Calculated properties

At the r²SCAN level, Y2MgRu (space group P4/mmm) (remark: metallic, and in good metals electrons carry most of the heat) shows an electronic thermal conductivity by Wiedemann Franz at 300 K of 36 W/(m K), a bulk over shear modulus of 2.02, a longitudinal sound speed of 4.30 km/s, a transverse sound speed of 2.35 km/s, a mean sound speed of 2.62 km/s, a Debye temperature of 269 K and a minimum lattice thermal conductivity of 0.60 W/(m K).

At the r²SCAN level, WNiP (space group P-62m) (remark: metallic, and in good metals electrons carry most of the heat) shows an electronic thermal conductivity by Wiedemann Franz at 300 K of 7.1 W/(m K), a bulk over shear modulus of 2.95, a longitudinal sound speed of 5.63 km/s, a transverse sound speed of 2.72 km/s, a mean sound speed of 3.06 km/s, a Debye temperature of 396 K and a minimum lattice thermal conductivity of 1.2 W/(m K).

According to r²SCAN, FeNiPt2 (space group P4/mmm) (remark: metallic, and in good metals electrons carry most of the heat) has an electronic thermal conductivity by Wiedemann Franz at 300 K (PBEsol) of 170 W/(m K), a bulk over shear modulus of 2.23, a longitudinal sound speed of 4.89 km/s, a transverse sound speed of 2.59 km/s, a mean sound speed of 2.90 km/s, a Debye temperature of 362 K and a minimum lattice thermal conductivity of 0.99 W/(m K).

At the r²SCAN level, Sc2PtAuGe2 (space group P3m1) (remark: metallic, and in good metals electrons carry most of the heat) shows an electronic thermal conductivity by Wiedemann Franz at 300 K of 29 W/(m K), a bulk over shear modulus of 2.46, a longitudinal sound speed of 4.48 km/s, a transverse sound speed of 2.30 km/s, a mean sound speed of 2.58 km/s, a Debye temperature of 292 K and a minimum lattice thermal conductivity of 0.73 W/(m K).

According to r²SCAN, Y3ZrRh4 (space group P4/mmm) (remark: metallic, and in good metals electrons carry most of the heat) has an electronic thermal conductivity by Wiedemann Franz at 300 K of 48 W/(m K), a bulk over shear modulus of 3.44, a longitudinal sound speed of 4.65 km/s, a transverse sound speed of 2.13 km/s, a mean sound speed of 2.40 km/s, a Debye temperature of 266 K and a minimum lattice thermal conductivity of 0.69 W/(m K).

According to r²SCAN, MgPtAgZn (space group F-43m) (remark: metallic, and in good metals electrons carry most of the heat) has an electronic thermal conductivity by Wiedemann Franz at 300 K of 110 W/(m K), a bulk over shear modulus of 3.87, a longitudinal sound speed of 3.97 km/s, a transverse sound speed of 1.74 km/s, a mean sound speed of 1.97 km/s, a Debye temperature of 234 K and a minimum lattice thermal conductivity of 0.67 W/(m K).

According to r²SCAN, Ni2Si (space group P4/nmm) (remark: metallic, and in good metals electrons carry most of the heat) has an electronic thermal conductivity by Wiedemann Franz at 300 K of 44 W/(m K), a bulk over shear modulus of 3.35, a longitudinal sound speed of 6.29 km/s, a transverse sound speed of 2.91 km/s, a mean sound speed of 3.27 km/s, a Debye temperature of 435 K and a minimum lattice thermal conductivity of 1.3 W/(m K).

According to r²SCAN, ordered Hf0.5Ti0.5Al (space group P4/mmm) (remark: metallic, and in good metals electrons carry most of the heat) has an electronic thermal conductivity by Wiedemann Franz at 300 K of 40 W/(m K), a bulk over shear modulus of 1.56, a longitudinal sound speed of 5.62 km/s, a transverse sound speed of 3.30 km/s, a mean sound speed of 3.66 km/s, a Debye temperature of 421 K and a minimum lattice thermal conductivity of 1.0 W/(m K).

According to r²SCAN, Ta5W2 (space group R-3m) (remark: metallic, and in good metals electrons carry most of the heat) has an electronic thermal conductivity by Wiedemann Franz at 300 K of 53 W/(m K), a bulk over shear modulus of 2.89, a longitudinal sound speed of 4.39 km/s, a transverse sound speed of 2.14 km/s, a mean sound speed of 2.40 km/s, a Debye temperature of 276 K and a minimum lattice thermal conductivity of 0.72 W/(m K).

According to r²SCAN, Sc4As3Te (space group Cmmm) (remark: metallic, and in good metals electrons carry most of the heat) has an electronic thermal conductivity by Wiedemann Franz at 300 K of 39 W/(m K), a bulk over shear modulus of 1.48, a longitudinal sound speed of 5.66 km/s, a transverse sound speed of 3.37 km/s, a mean sound speed of 3.73 km/s, a Debye temperature of 399 K and a minimum lattice thermal conductivity of 0.89 W/(m K).

According to r²SCAN, HfRhIrZn (space group F-43m) (remark: metallic, and in good metals electrons carry most of the heat) has an electronic thermal conductivity by Wiedemann Franz at 300 K of 71 W/(m K), a bulk over shear modulus of 2.40, a longitudinal sound speed of 4.78 km/s, a transverse sound speed of 2.47 km/s, a mean sound speed of 2.77 km/s, a Debye temperature of 332 K and a minimum lattice thermal conductivity of 0.88 W/(m K).

According to r²SCAN, BaPdSi3 (space group I4mm) (remark: metallic, and in good metals electrons carry most of the heat) has an electronic thermal conductivity by Wiedemann Franz at 300 K of 28 W/(m K), a bulk over shear modulus of 1.72, a longitudinal sound speed of 5.14 km/s, a transverse sound speed of 2.94 km/s, a mean sound speed of 3.26 km/s, a Debye temperature of 358 K and a minimum lattice thermal conductivity of 0.83 W/(m K). In the lab, BaPdSi3 (I4mm) shows a Debye temperature of 344 K (polycrystal, calorimetric, low-temperature heat capacity).